DFT results

Crystal  Space group  System  Functional  Remark  Result  lab value
monoclinic Nb₂PtTa₂  No. 8  +2.4% [010] uniaxial strain  r2SCAN  -  lattice parameter a 10.02 Å; b-axis lattice constant 3.482 Å; lattice parameter c 7.085 Å; theoretical density 14.10 g/cm³; nearest-neighbor distance averaged over all atoms 2.817 Å; d_min(Pt–first shell) 2.842 Å  -
rhombohedral Cd₃SSe₃Sn  No. 160  at 1 gigapascals  r2SCAN  -  lattice parameter a 4.021 Å; lattice parameter c 39.37 Å; theoretical density 6.552 g/cm³; nearest-neighbor distance averaged over all atoms 2.818 Å; d_min(S–first shell) 2.755 Å; d_max from S to its first coordination shell 2.773 Å  -
chalcopyrite As₂MgSi  -  at 1 gigapascals  r2SCAN  -  lattice parameter a 5.894 Å; lattice parameter c 10.61 Å; theoretical density 3.643 g/cm³; nearest-neighbor distance averaged over all atoms 2.413 Å; d_min(Si–first shell) 2.349 Å; d_max from Si to its first coordination shell 2.349 Å  As2MgSi (I-42d) at ambient pressure: a = 5.908, c = 10.6 Å
monoclinic ordered Cs₁.₅K₀.₅AgP  No. 6  -  r2SCAN  -  lattice parameter a 6.557 Å; b-axis lattice constant 6.233 Å; lattice parameter c 6.872 Å; theoretical density 4.424 g/cm³; nearest-neighbor distance averaged over all atoms 3.026 Å; angle β between the conventional lattice vectors a and c 107.0 deg  -
monoclinic Cr₂FeS₄  No. 12  at 6 gigapascals  r2SCAN  -  lattice parameter a 11.45 Å; b-axis lattice constant 3.124 Å; lattice parameter c 5.620 Å; theoretical density 5.265 g/cm³; nearest-neighbor distance averaged over all atoms 2.226 Å; d_min(Fe–first shell) 2.226 Å  Cr2FeS4 (C2/m): a = 12.84, b = 3.44, c = 5.94 Å (X-ray diffraction, on the paper's own axes); Cr2FeS4 (Cr3S4 type, C2/m) at ambient pressure: density 4.19 g/cm³
orthorhombic InS  -  -  PBEsol  doubtful  lattice parameter a 4.363 Å  a = 4.451, b = 10.65, c = 3.946 Å (orthorhombic, single crystal, 275 K, single-crystal X-ray diffraction, on the paper's own axes)
trigonal AsAuGe  No. 156  -  PBEsol  -  lattice parameter a 3.650 Å; lattice parameter c 4.865 Å; theoretical density 10.19 g/cm³; nearest-neighbor distance averaged over all atoms 2.641 Å  -
MgHgTe2  I-42d  at 3 GPa  r2SCAN  -  lattice parameter a 6.351 Å; lattice parameter c 12.84 Å; theoretical density 6.158 g/cm³; nearest-neighbor distance averaged over all atoms 2.744 Å; d_min(Hg–first shell) 2.792 Å; d_max from Hg to its first coordination shell 2.792 Å  -
tetragonal O₃PbTi  No. 99  (110) biaxial strain, ε = +4.5%  r2SCAN  -  lattice parameter a 3.921 Å; theoretical density 7.207 g/cm³; nearest-neighbor distance averaged over all atoms 1.999 Å; d_min(Pb–first shell) 2.488 Å; d_max from Pb to its first coordination shell 2.973 Å; out-of-plane strain ε_⊥ for the (110) orientation -1.898 %  unstrained O3PbTi (macedonite, tetragonal perovskite, P4mm): density 7.82 g/cm³; unstrained O3PbTi (tetragonal, P4mm): a = 3.902, c = 4.147 Å
HgZn3S2Se2  Pm  +1% uniaxial strain along [100]  HSE06  -  lattice parameter a 6.642 Å; b-axis lattice constant 3.994 Å; lattice parameter c 6.957 Å; theoretical density 5.567 g/cm³; nearest-neighbor distance averaged over all atoms 2.408 Å; d_min(Zn–first shell) 2.344 Å  -
10H-CSi  No. 156  +0.5% [0001] uniaxial strain  r2SCAN  -  lattice parameter a 3.077 Å; lattice parameter c 25.31 Å; theoretical density 3.208 g/cm³; nearest-neighbor distance averaged over all atoms 1.886 Å; d_min(Si–first shell) 1.885 Å; d_max from Si to its first coordination shell 1.901 Å  unstrained CSi (10H, P3m1): a = 3.08, c = 25.18 Å; unstrained CSi (6H, P63mc): density 3210 kg/m³ (300 K)
triclinic F₆RbScSn  No. 1  -  PBEsol  doubtful  lattice parameter a 5.146 Å  -